vdW-DF-C09 predicts that a Na-on-Bi substitution in Bi2Si3O9 (P6_3/m, no. 176) (1 of 4 replaced) (remark: doubtful: it includes the strain energy of another functional's geometry) has an energy of substitution of 2.30 eV. HSE gives the (100) face of LaPtPdAl2 (P4/nmm, no. 129) (6.5 Å thin film) a calculated band-gap energy of 0.00 eV. PET-OMat-S (machine-learned potential) gives a P-on-Se substitution (next to 3 Cu and 1 Ge) in orthorhombic copper germanium selenide (1 of 15 replaced) an energy of substitution of 0.59 eV. r²SCAN gives Na2AgCl3 (Immm, no. 71) (remark: doubtful) a harmonic average of the effective mass of holes over crystal directions of 1.472 m_e. vdW-DF-cx predicts that RuCoNi (Pmm2) (remark: doubtful: it includes the strain energy of another functional's geometry) has a formation energy from the elements of 0.12 eV per atom. GGA-PBEsol gives a neutral interstitial Cu atom in MgMoO4 (magnesium molybdate) (Cmcm, no. 63) (calculated in a cell of 36 atoms) a calculated widest band gap in the vicinity of the Fermi level of 1.968 eV and a calculated ε(lowest unoccupied) − ε(highest occupied) of 0.078 eV. As measured, MgMoO4 (C2/m) has an optical gap of 4.97 eV (the energy at which the edge's Urbach tails converge, from 100 to 500 K, by optical absorption, on a single crystal). r2SCAN+rVV10 gives a Co-on-Ni substitution in B20 nickel monosilicide (with 6.25% cobalt) an electronic DOS in a window of about ±0.4 eV centered on the Fermi energy of 0.316 states/eV per atom. HSEsol predicts that Ir4Cu (I4/m, no. 87) has an electronic DOS in a window of about ±0.2 eV centered on the Fermi energy of 0.649 states/eV per atom.